Calculated properties

At the HSE06+D3 level, C40 VSi2 (space group P6422) shows a ΔEf of -0.69 eV atom⁻¹. Experimentally, it has a formation enthalpy of -30 kcal/mol, or -0.434 eV/atom (298 K).

According to DFT-LDA, c-zirconium(IV) nitride has a cell parameter a of 6.657 angstrom. Experiment gives it a = 6.74 Å (cubic (c-Zr3N4)).

At the GGA-PBE level, Pr2Te4O11 (space group C2/c, no. 15) shows a volume of 16.4 Å³/atom. Measurements on it find a volume of 15.30 Å³/atom (diffraction).

According to MS2, bismuth tantalate (space group Pnna, no. 52) has a calculated bandgap energy of 3.23 eV. Experiment gives BiTaO4 (P-1) a band gap of 2.77 eV (powder, UV-visible diffuse reflectance).

According to DFT-LDA, the calcium zinc nitride CaZn2N2 (space group P-3m1, no. 164) has a cell parameter a of 3.383 angstrom and a lattice constant c of 5.868 angstrom. As measured, it has a = 3.464, c = 6.01 Å (powder X-ray diffraction).

According to optB88-vdW, orthorhombic lithium thiogallate has a ΔEf of -1.12 eV atom⁻¹.

According to rVV10, Li2GeO3 (space group Cmc21) has a G_iso of 41.3 GPa, an isotropic Young's modulus of 104 GPa, a Poisson coefficient ν in the isotropic approximation of 0.265, an elastic constant C11 of 129 GPa, an elastic constant C12 of 47.9 GPa and an elastic constant C13 of 47.7 GPa.

At the PBE+U level, alpha-CoI2 (space group P-3m1) shows a volume of 36.8 Å³/atom.